Calculated properties

Q: What does SevenNet-l3i5 (machine-learned potential) give for Li4BaAs2 [R-3m]?
A: The atomic volume is 20.8 Å^3/atom.

Task: estimate the DFT-PBEsol result for Mg6AuZn [I4/mmm].
Answer: atomic volume 19.8 Å^3/atom

Task: estimate the MACE-MPA-0 (machine-learned potential) result for Ru2Pt2NiAl5 [P4/mmm].
Answer: atomic volume 13.6 Å^3/atom

Q: What does MACE-MPA-0 (machine-learned potential) give for FePd2Pt2 [Cm]?
A: The atomic volume is 15.0 Å^3/atom.

Q: What does DFT-PBEsol give for CaMnRuGe2 [I-4m2]?
A: The atomic volume is 17.2 Å^3/atom.

Q: What does MEAM (force field) give for Fe8Pt [I4/mmm]?
A: The atomic volume is 12.1 Å^3/atom.

Q: What does DFT-HSE06 give for Sr5Ca [P-62m]?
A: The atomic volume is 55.2 Å^3/atom.

Q: What does DFT-r2SCAN give for CaIrO3 [Pnma]?
A: The atomic volume is 11.4 Å^3/atom.
In the lab, CaIrO3 (Cmcm) shows a volume of 11.30 Å³/atom (100 K, diffraction).

Q: What does DFT-PBEsol give for MoFe4Rh [F-43m] (remark: doubtful)?
A: The atomic volume is 11.7 Å^3/atom.

Task: estimate the MACE-MPA-0+D3(BJ) (machine-learned potential) result for Na2Li2ZrSO3 [Cm].
Answer: atomic volume 13.1 Å^3/atom

Task: estimate the DFT-PBEsol result for YIrO4 [P2_1/c].
Answer: atomic volume 11.9 Å^3/atom

Task: estimate the HSEsol result for Ni6TiGe4 [P-6m2].
Answer: atomic volume 12.3 Å^3/atom